DFT results

PdCuSc2 (Fm-3m)
functional: AM05
remark: without LO-TO splitting
top optical phonon: 251 cm-1

AgCuCdSiSe4 (I-4)
functional: DD-r²SCANH
calculated smallest direct gap: 1.467 eV

Ti5Mo3 (Pmm2)
functional: OFR2
density of states within about 0.2 eV of the Fermi level: 1.464 states/eV per atom

low-pressure Mg3BN3, +1.5% (0001) biaxial strain
functional: rev-vdW-DF2
volume: 13.1 Å³/atom
lab value: unstrained Mg3BN3 (P63/mmc): volume 12.46 Å³/atom (diffraction)